According to rev-vdW-DF2, monoclinic ReSnSe4 (space group P2/m, #10) (remark: doubtful: the run may have ended in a false, metastable or unconverged electronic or spin state) has a lattice constant a of 5.576 Å, a lattice constant b of 3.623 Å, a lattice constant c of 6.903 Å, a density of 7.403 g/cm³, a mean distance to the nearest neighbour of 2.556 Å and a β of the conventional cell of 92.98 °.
According to r2SCAN, cubic Ti2CaBaO6 (space group Fm-3m, #225) ((111) in-plane biaxial strain of +1.5%) has a lattice constant a of 7.913 Å, a density of 4.951 g/cm³, a mean distance to the nearest neighbour of 2.138 Å, a shortest distance from O to its first shell of neighbours of 1.978 Å, a longest distance from O to its first shell of neighbours of 1.978 Å and a strain normal to the (111) plane of -0.873 %.
According to PBEsol, ZrTiCo2Si4 (space group Pm) (+3% biaxial strain in the (100) plane) has a lattice constant a of 4.890 Å, a lattice constant b of 3.869 Å, a lattice constant c of 5.820 Å, a density of 5.570 g/cm³, a mean distance to the nearest neighbour of 2.437 Å and a shortest distance from Co to its first shell of neighbours of 2.374 Å.
According to PBEsol, La2TiGaO6 (space group P4/mmm) (at 15 GPa) has a lattice constant a of 3.803 Å, a lattice constant c of 7.616 Å, a density of 7.406 g/cm³, a mean distance to the nearest neighbour of 2.051 Å, a shortest distance from Ti to its first shell of neighbours of 1.902 Å and a longest distance from Ti to its first shell of neighbours of 1.923 Å.
According to PBEsol, ZrSi5C3Ge3 (space group Pm) has a lattice constant a of 7.499 Å, a lattice constant b of 3.022 Å, a lattice constant c of 8.414 Å, a density of 4.383 g/cm³, a mean distance to the nearest neighbour of 2.055 Å and a β of the conventional cell of 105.2 °.
At the PBEsol level, tetragonal ScGaN2 (space group P-4m2, #115) shows a lattice constant a of 3.309 Å, a lattice constant c of 4.671 Å, a density of 4.633 g/cm³ and a mean distance to the nearest neighbour of 2.005 Å.
According to LDA, TaVSi4 (space group P2) (+2% biaxial strain in the (001) plane) has a lattice constant a of 4.702 Å, a lattice constant b of 13.06 Å, a lattice constant c of 4.622 Å, a density of 7.002 g/cm³, a mean distance to the nearest neighbour of 2.526 Å and a shortest distance from Si to its first shell of neighbours of 2.479 Å.
According to rev-vdW-DF2, WSbCl (space group P-6m2) (at 1 GPa) has a lattice constant a of 3.132 Å, a lattice constant c of 14.42 Å, a density of 9.244 g/cm³, a mean distance to the nearest neighbour of 2.689 Å and a mean distance from the Sb site to its 3 nearest neighbours of 2.820 Å.
At the PBE level, NaLuS2 (space group R-3m) shows a lattice constant a of 3.904 Å, a lattice constant c of 20.03 Å, a density of 4.938 g/cm³, a mean distance to the nearest neighbour of 2.755 Å, a shortest distance from S to its first shell of neighbours of 2.701 Å and a longest distance from S to its first shell of neighbours of 2.916 Å. In experiments on NaLuS2 (R-3m), a = 3.891, c = 19.85 Å (300 K, diffraction).
According to PBE, tetragonal GaAuMn6C2 (space group P4/mmm, #123) has a lattice constant a of 3.915 Å, a lattice constant c of 7.763 Å, a density of 8.656 g/cm³ and a mean distance to the nearest neighbour of 2.103 Å.
At the PBEsol level, InGaAlSb3 (space group Imm2) (-1% uniaxial strain along [001]) shows a lattice constant a of 4.449 Å, a lattice constant b of 4.457 Å, a lattice constant c of 18.51 Å, a density of 5.219 g/cm³, a mean distance to the nearest neighbour of 2.687 Å and a shortest distance from Ga to its first shell of neighbours of 2.662 Å.
According to LDA, rhombohedral AlGa4P2As3 (space group R3m, #160) has a lattice constant a of 3.912 Å, a lattice constant c of 47.93 Å, a density of 4.649 g/cm³ and a mean distance to the nearest neighbour of 2.378 Å.